Relaxed structures from a DFT study of Sb on La's site in La2O3 (Ia-3)

They can include metastable forms and reference structures, such as a clean host or a free molecule. Learned potentials proposed many of the starting structures, and made any amorphous part.

A periodic cell (La31O48Sb, charge +2), relaxed in DD-RSH-CAM:
80
Lattice="0 0 -11.3787 0 11.3787 0 11.3787 0 0" pbc="T T T"
La 8.555 2.441 -11.348
La 2.838 3.175 -11.306
O 10.042 10.081 -10.568
O 4.165 1.477 -10.213
O 7.312 4.201 -10.223
O 1.576 7.235 -10.232
O 10.564 1.335 -10.084
O 1.296 10.566 -10.045
O 1.166 4.166 -9.904
O 6.868 7.291 -9.941
O 4.417 9.804 -9.936
O 7.235 1.15 -9.804
O 4.219 4.516 -9.797
O 9.933 6.958 -9.808
La 5.722 2.859 -8.87
La 0.032 8.556 -8.941
La 8.936 11.343 -8.56
La 3.173 0.074 -8.542
La 2.511 5.722 -8.522
La 8.205 5.714 -8.538
La 0.072 2.839 -8.207
La 5.667 8.537 -8.208
O 9.936 4.507 -7.296
O 4.213 6.874 -7.257
O 7.176 10.223 -7.313
O 1.475 1.167 -7.215
O 4.516 1.583 -7.161
O 6.873 4.124 -7.167
O 1.157 7.312 -7.18
O 10.231 9.804 -7.238
O 9.803 1.444 -6.963
O 1.581 4.22 -6.864
O 7.251 7.163 -6.874
O 4.084 9.937 -6.873
La 11.376 0.002 -5.689
La 2.859 2.511 -5.66
La 8.536 3.172 -5.714
La 5.685 5.687 -5.693
La 11.375 5.691 -5.693
La 2.843 8.205 -5.666
La 8.521 8.867 -5.729
La 5.687 11.377 -5.69
O 7.291 1.44 -4.512
O 4.122 4.213 -4.507
O 9.792 7.159 -4.516
O 1.572 9.934 -4.423
O 10.222 4.067 -4.204
O 4.506 7.252 -4.217
O 6.864 9.792 -4.223
O 9.901 10.209 -4.168
O 4.199 1.158 -4.068
O 1.149 1.578 -4.146
O 7.163 4.507 -4.129
O 1.439 6.868 -4.09
La 5.714 2.844 -3.176
La 11.307 8.538 -3.176
La 8.866 5.652 -2.86
La 2.438 0.032 -2.825
La 3.172 5.667 -2.844
La 8.203 11.307 -2.843
La 5.652 8.521 -2.514
La 11.342 2.82 -2.443
O 1.444 4.417 -1.577
O 7.158 6.864 -1.588
O 4.142 10.232 -1.578
O 10.208 7.213 -1.479
O 6.957 1.572 -1.447
O 4.506 4.084 -1.444
O 10.08 0.812 -1.337
O 0.811 10.043 -1.299
O 9.802 4.143 -1.15
O 4.066 7.178 -1.158
O 7.212 9.902 -1.172
O 1.334 1.296 -0.815
La 8.537 8.204 -0.074
Sb 11.377 0 -0.002
La 0 5.69 -0.004
La 5.689 5.687 -0.004
La 2.819 8.938 -0.038
La 5.689 11.377 0

A periodic cell (La31O48Sb, charge +1, net moment 1 μB), relaxed in DD-RSH-CAM:
80
Lattice="0 0 -11.3787 0 11.3787 0 11.3787 0 0" pbc="T T T"
Sb 0.069 0.04 -11.335
La 2.856 3.191 -11.313
O 4.168 1.478 -10.21
O 7.291 4.213 -10.228
O 1.579 7.232 -10.205
O 9.815 9.899 -10.211
O 10.556 1.345 -10.099
O 1.297 10.541 -10.025
O 1.181 4.154 -9.896
O 6.861 7.275 -9.929
O 4.46 9.82 -9.915
O 7.244 1.169 -9.812
O 4.221 4.515 -9.805
O 9.94 6.876 -9.79
La 5.736 2.855 -8.88
La 11.355 8.545 -8.917
La 3.204 0.063 -8.533
La 2.51 5.724 -8.52
La 8.207 5.689 -8.543
La 8.909 11.323 -8.54
La 0.074 2.842 -8.186
La 5.684 8.534 -8.205
O 9.939 4.505 -7.284
O 4.229 6.861 -7.263
O 7.177 10.208 -7.293
O 1.491 1.167 -7.222
O 4.529 1.569 -7.167
O 6.875 4.11 -7.16
O 1.162 7.278 -7.16
O 10.243 9.794 -7.16
O 9.836 1.46 -6.927
O 1.582 4.208 -6.861
O 7.268 7.15 -6.867
O 4.104 9.927 -6.87
La 2.868 2.497 -5.654
La 8.547 3.171 -5.705
La 0.001 5.691 -5.69
La 5.699 5.684 -5.69
La 2.848 8.195 -5.684
La 8.537 8.858 -5.697
La 0.006 11.372 -5.68
La 5.7 11.367 -5.685
O 7.288 1.446 -4.527
O 4.123 4.216 -4.513
O 9.797 7.142 -4.524
O 1.598 9.926 -4.49
O 10.223 4.085 -4.213
O 4.521 7.254 -4.225
O 6.862 9.782 -4.236
O 4.227 1.148 -4.097
O 1.185 1.566 -4.145
O 7.164 4.508 -4.121
O 1.458 6.85 -4.099
O 9.921 10.209 -4.133
La 5.705 2.834 -3.181
La 11.36 8.533 -3.167
La 8.87 5.679 -2.852
La 3.183 5.673 -2.84
La 2.473 11.348 -2.831
La 8.22 11.351 -2.842
La 11.338 2.841 -2.483
La 5.691 8.523 -2.519
O 9.918 1.166 -1.58
O 1.476 4.45 -1.553
O 7.152 6.848 -1.593
O 4.223 10.227 -1.583
O 10.222 7.243 -1.467
O 1.156 9.822 -1.456
O 6.891 1.584 -1.448
O 4.519 4.092 -1.45
O 4.096 7.165 -1.164
O 7.254 9.907 -1.167
O 9.807 4.215 -1.147
O 1.364 1.283 -0.836
La 8.562 2.457 -0.033
La 0.006 5.695 -0.003
La 5.705 5.686 -0.006
La 8.546 8.207 -0.024
La 2.851 8.895 -0.049
La 5.709 11.371 -0.005

A periodic cell (La31O48Sb), relaxed in DD-RSH-CAM:
80
Lattice="0 0 -11.3787 0 11.3787 0 11.3787 0 0" pbc="T T T"
La 0.018 5.687 -11.374
La 8.527 8.202 -11.354
La 2.861 3.193 -11.326
O 4.124 1.461 -10.202
O 7.259 4.212 -10.232
O 1.601 7.225 -10.202
O 1.422 10.434 -10.073
O 9.592 9.711 -9.961
O 1.2 4.141 -9.896
O 6.838 7.235 -9.916
O 4.489 9.757 -9.91
O 7.122 1.122 -9.823
O 10.024 1.809 -9.753
O 4.219 4.508 -9.813
O 9.955 6.795 -9.77
La 5.723 2.827 -8.891
La 11.311 8.534 -8.889
La 8.899 0.03 -8.568
La 3.209 0.037 -8.529
La 2.508 5.711 -8.522
La 8.207 5.655 -8.538
La 11.361 2.849 -8.192
La 5.719 8.527 -8.193
O 1.487 1.144 -7.269
O 4.245 6.852 -7.265
O 7.163 10.22 -7.261
O 4.519 1.563 -7.18
O 6.865 4.091 -7.153
O 9.919 4.537 -7.233
O 1.166 7.283 -7.151
O 10.292 9.808 -7.11
O 7.288 7.141 -6.856
O 4.107 9.912 -6.863
O 9.85 1.471 -6.756
O 1.61 4.256 -6.828
La 0.006 0.007 -5.677
La 2.858 2.518 -5.703
La 8.551 3.178 -5.667
La 0.011 5.699 -5.694
La 5.707 5.678 -5.69
La 2.861 8.182 -5.686
La 8.551 8.886 -5.709
La 5.717 11.369 -5.711
O 7.249 1.459 -4.547
O 4.127 4.212 -4.527
O 9.816 7.173 -4.509
O 1.634 9.904 -4.47
O 6.848 9.772 -4.258
O 1.236 1.582 -4.183
O 10.242 4.136 -4.213
O 4.535 7.244 -4.229
O 4.239 1.152 -4.123
O 7.171 4.528 -4.1
O 1.468 6.847 -4.092
O 9.929 10.195 -4.109
La 5.71 2.834 -3.183
La 11.352 8.513 -3.202
La 8.202 0.015 -2.851
La 2.588 11.361 -2.925
La 3.193 5.655 -2.848
La 8.88 5.703 -2.829
La 11.34 2.871 -2.546
La 5.724 8.514 -2.532
O 9.742 1.44 -1.881
O 7.149 6.83 -1.596
O 4.226 10.165 -1.613
O 6.776 1.532 -1.472
O 4.52 4.083 -1.458
O 1.501 4.473 -1.548
O 10.249 7.298 -1.455
O 1.168 9.849 -1.412
O 4.117 7.131 -1.171
O 7.27 9.893 -1.165
O 9.829 4.299 -1.145
O 1.555 1.211 -0.968
Sb 0.373 11.2 -0.189
La 8.586 2.493 -0.025
La 5.717 5.657 -0.013
La 2.952 8.814 -0.01
La 5.717 11.373 -0.012

A periodic cell (La31O48Sb, charge -1, net moment 1 μB), relaxed in DD-RSH-CAM:
80
Lattice="0 0 -11.3787 0 11.3787 0 11.3787 0 0" pbc="T T T"
La 0.019 5.671 -11.377
La 2.939 8.789 -11.363
Sb 0.61 0.019 -11.348
La 2.834 3.155 -11.347
La 8.533 8.201 -11.347
O 4.138 1.444 -10.234
O 7.242 4.209 -10.249
O 1.611 7.135 -10.217
O 1.19 4.125 -9.902
O 6.827 7.225 -9.914
O 9.526 9.695 -9.914
O 4.52 9.752 -9.915
O 1.458 10.111 -9.87
O 7.101 1.104 -9.827
O 4.219 4.495 -9.812
O 9.932 6.764 -9.797
O 9.907 1.898 -9.698
La 5.712 2.811 -8.905
La 11.311 8.518 -8.881
La 3.174 0.018 -8.564
La 8.879 0.033 -8.565
La 8.204 5.64 -8.552
La 2.515 5.689 -8.532
La 11.368 2.831 -8.213
La 5.725 8.528 -8.194
O 1.488 1.131 -7.271
O 4.252 6.851 -7.273
O 7.161 10.222 -7.258
O 4.521 1.557 -7.196
O 6.865 4.081 -7.16
O 9.923 4.549 -7.235
O 1.177 7.273 -7.147
O 10.282 9.796 -7.093
O 7.303 7.137 -6.855
O 4.102 9.909 -6.863
O 1.609 4.251 -6.831
O 9.853 1.465 -6.742
La 0.013 0.004 -5.684
La 2.859 2.511 -5.723
La 8.565 3.18 -5.673
La 0.015 5.704 -5.694
La 5.71 5.676 -5.7
La 2.859 8.185 -5.69
La 8.561 8.885 -5.703
La 5.712 11.369 -5.72
O 7.251 1.462 -4.561
O 4.13 4.217 -4.54
O 9.843 7.199 -4.489
O 1.616 9.889 -4.462
O 1.226 1.586 -4.255
O 6.85 9.77 -4.264
O 10.242 4.156 -4.233
O 4.538 7.244 -4.244
O 4.255 1.167 -4.146
O 7.176 4.535 -4.106
O 1.468 6.866 -4.08
O 9.935 10.193 -4.093
La 5.708 2.834 -3.193
La 11.365 8.548 -3.162
La 8.207 0.019 -2.854
La 3.189 5.652 -2.85
La 2.601 11.371 -2.92
La 8.895 5.705 -2.83
La 11.364 2.848 -2.565
La 5.726 8.508 -2.535
O 9.714 1.47 -1.904
O 1.497 4.499 -1.561
O 7.155 6.819 -1.598
O 4.258 10.151 -1.62
O 6.761 1.526 -1.489
O 4.52 4.078 -1.469
O 10.263 7.311 -1.451
O 1.62 1.38 -1.263
O 1.284 9.976 -1.288
O 9.818 4.301 -1.158
O 4.123 7.11 -1.19
O 7.285 9.884 -1.18
La 8.568 2.503 -0.046
La 5.705 5.649 -0.018
La 5.717 11.354 -0.022

A periodic cell (La31O48Sb, charge -2), relaxed in DD-RSH-CAM:
80
Lattice="0 0 -11.3787 0 11.3787 0 11.3787 0 0" pbc="T T T"
La 8.514 8.197 -11.364
La 2.804 3.153 -11.322
Sb 0.537 0.538 -10.842
O 4.19 1.484 -10.227
O 7.266 4.209 -10.239
O 1.571 7.166 -10.213
O 10.162 1.636 -9.916
O 1.153 4.19 -9.898
O 6.81 7.231 -9.922
O 9.449 9.672 -9.878
O 4.543 9.822 -9.897
O 7.166 1.169 -9.809
O 4.219 4.519 -9.788
O 9.91 6.779 -9.813
O 1.468 10.158 -9.738
La 5.71 2.834 -8.892
La 11.3 8.551 -8.89
La 3.152 0.06 -8.575
La 8.194 5.668 -8.555
La 2.487 5.711 -8.547
La 8.829 11.366 -8.53
La 0.059 2.806 -8.227
La 5.687 8.547 -8.205
O 9.904 4.521 -7.283
O 4.226 6.856 -7.276
O 1.482 1.155 -7.19
O 4.518 1.594 -7.16
O 6.856 4.105 -7.153
O 1.14 7.266 -7.172
O 7.129 10.223 -7.249
O 10.234 9.797 -7.089
O 1.592 4.22 -6.863
O 7.267 7.146 -6.861
O 4.097 9.905 -6.86
O 9.82 1.483 -6.839
La 11.364 0.002 -5.672
La 2.833 2.488 -5.67
La 8.547 3.175 -5.692
La 5.688 5.689 -5.692
La 11.362 5.686 -5.723
La 2.826 8.195 -5.713
La 8.533 8.87 -5.685
La 5.656 11.362 -5.695
O 7.23 1.459 -4.57
O 9.768 7.128 -4.556
O 1.568 9.911 -4.603
O 4.103 4.228 -4.524
O 10.222 4.133 -4.251
O 6.823 9.769 -4.252
O 1.167 1.572 -4.215
O 1.458 6.811 -4.15
O 4.518 7.268 -4.235
O 4.208 1.141 -4.113
O 7.145 4.52 -4.114
O 9.897 10.2 -4.096
La 5.667 2.827 -3.185
La 0.017 8.516 -3.183
La 8.198 0.018 -2.865
La 3.174 5.689 -2.833
La 8.867 5.696 -2.846
La 2.488 11.301 -2.83
La 11.367 2.851 -2.551
La 5.694 8.535 -2.511
O 9.673 1.502 -1.93
O 1.503 9.448 -1.708
O 1.482 4.544 -1.56
O 7.127 6.825 -1.612
O 4.29 10.237 -1.584
O 6.778 1.569 -1.47
O 4.519 4.098 -1.476
O 10.199 7.284 -1.484
O 1.637 1.469 -1.222
O 4.131 7.131 -1.157
O 7.284 9.898 -1.181
O 9.796 4.292 -1.146
La 8.55 2.49 -0.081
La 0.001 5.709 -0.016
La 5.685 5.657 -0.019
La 2.85 8.831 -0.013
La 5.708 11.365 0

A periodic cell (La31O48Sb, charge -1, net moment 1 μB), relaxed in HSE06 with forces of up to 0.13 eV/Å left:
80
Lattice="0 0 -11.3787 0 11.3787 0 11.3787 0 0" pbc="T T T"
La 2.816 3.164 -11.367
La 8.525 8.213 -11.364
Sb 0.048 0.552 -11.342
La 2.818 8.886 -11.348
O 1.558 7.109 -10.27
O 4.104 1.484 -10.249
O 7.234 4.253 -10.214
O 10.118 1.615 -9.979
O 1.145 4.13 -9.935
O 6.819 7.258 -9.915
O 9.504 9.743 -9.942
O 4.626 9.849 -9.915
O 7.125 1.219 -9.794
O 4.186 4.523 -9.818
O 9.893 6.774 -9.845
O 1.649 9.952 -9.522
La 5.654 2.854 -8.866
La 11.333 8.57 -8.881
La 2.483 5.711 -8.567
La 8.193 5.708 -8.545
La 3.161 11.372 -8.546
La 8.816 11.37 -8.528
La 0.025 2.835 -8.234
La 5.701 8.565 -8.204
O 1.474 1.19 -7.261
O 9.912 4.524 -7.303
O 4.22 6.862 -7.299
O 6.834 4.127 -7.164
O 1.131 7.25 -7.173
O 7.143 10.239 -7.232
O 4.544 1.612 -7.128
O 10.217 9.812 -7.089
O 9.816 1.498 -6.872
O 1.569 4.223 -6.881
O 7.274 7.175 -6.843
O 4.136 9.925 -6.828
La 0.001 0.015 -5.711
La 5.691 0.013 -5.675
La 2.839 2.52 -5.69
La 8.526 3.187 -5.727
La 5.68 5.709 -5.697
La 11.363 5.706 -5.722
La 2.825 8.21 -5.737
La 8.543 8.895 -5.671
O 9.777 7.157 -4.56
O 1.585 9.93 -4.608
O 7.307 1.468 -4.511
O 4.101 4.248 -4.529
O 10.191 4.117 -4.266
O 1.154 1.607 -4.243
O 4.524 7.308 -4.242
O 6.883 9.839 -4.181
O 4.229 1.173 -4.107
O 7.137 4.536 -4.126
O 1.468 6.828 -4.145
O 9.929 10.265 -4.07
La 5.687 2.854 -3.19
La 0.026 8.535 -3.176
La 8.847 5.726 -2.869
La 2.501 11.318 -2.859
La 3.184 5.721 -2.848
La 8.234 11.373 -2.821
La 0.012 2.926 -2.582
La 5.681 8.56 -2.497
O 1.433 9.557 -1.662
O 1.467 4.522 -1.621
O 7.119 6.847 -1.609
O 4.281 10.278 -1.588
O 6.909 1.617 -1.489
O 4.519 4.097 -1.468
O 10.203 7.286 -1.49
O 10.071 1.255 -1.421
O 1.528 1.457 -1.265
O 9.761 4.253 -1.219
O 4.112 7.163 -1.157
O 7.29 9.938 -1.181
La 5.697 0.015 -0.001
La 8.47 2.595 -0.006
La 5.658 5.713 -0.01
La 11.36 5.712 -0.025

A periodic cell (La31O48Sb, charge -1, net moment 1 μB), relaxed in DD-RSH-CAM:
80
Lattice="0 0 -11.3787 0 11.3787 0 11.3787 0 0" pbc="T T T"
La 5.695 0.013 -11.375
Sb 0.031 0.61 -11.36
La 2.814 3.174 -11.36
La 8.524 8.207 -11.359
La 2.814 8.879 -11.345
O 1.552 7.101 -10.274
O 4.108 1.488 -10.248
O 7.233 4.255 -10.212
O 10.116 1.62 -9.998
O 1.145 4.137 -9.935
O 9.89 6.761 -9.853
O 6.818 7.251 -9.916
O 9.475 9.714 -9.909
O 4.637 9.853 -9.913
O 7.124 1.226 -9.793
O 4.183 4.521 -9.821
O 1.68 9.907 -9.481
La 5.656 2.858 -8.868
La 11.333 8.568 -8.876
La 2.474 5.712 -8.568
La 8.186 5.709 -8.545
La 3.165 11.368 -8.547
La 8.813 11.364 -8.53
La 0.032 2.834 -8.224
La 5.706 8.565 -8.198
O 1.477 1.19 -7.253
O 9.909 4.52 -7.3
O 4.219 6.865 -7.298
O 6.839 4.13 -7.161
O 1.13 7.242 -7.17
O 7.145 10.242 -7.222
O 4.548 1.609 -7.128
O 10.221 9.818 -7.078
O 9.818 1.497 -6.88
O 1.566 4.219 -6.884
O 7.272 7.176 -6.844
O 4.144 9.923 -6.83
La 0.002 0.019 -5.707
La 5.684 0.015 -5.675
La 2.847 2.515 -5.69
La 8.528 3.189 -5.726
La 5.679 5.71 -5.702
La 11.361 5.705 -5.729
La 2.827 8.204 -5.739
La 8.548 8.895 -5.674
O 9.781 7.155 -4.559
O 1.582 9.932 -4.615
O 7.299 1.468 -4.513
O 4.106 4.252 -4.527
O 10.189 4.123 -4.269
O 1.162 1.611 -4.244
O 1.464 6.827 -4.153
O 4.523 7.303 -4.241
O 6.889 9.843 -4.18
O 4.231 1.177 -4.106
O 7.135 4.538 -4.135
O 9.927 10.263 -4.067
La 5.689 2.859 -3.194
La 0.032 8.533 -3.178
La 3.185 5.725 -2.851
La 8.844 5.726 -2.87
La 2.498 11.31 -2.861
La 8.217 11.365 -2.83
La 0.015 2.939 -2.59
La 5.676 8.561 -2.493
O 1.465 9.526 -1.683
O 1.464 4.52 -1.627
O 7.115 6.85 -1.608
O 4.285 10.282 -1.583
O 6.917 1.616 -1.49
O 4.515 4.102 -1.47
O 10.199 7.285 -1.495
O 10.091 1.284 -1.402
O 1.508 1.458 -1.268
O 9.759 4.259 -1.228
O 4.121 7.161 -1.156
O 7.285 9.935 -1.185
La 8.459 2.601 -0.007
La 5.659 5.712 -0.01
La 11.357 5.717 -0.025
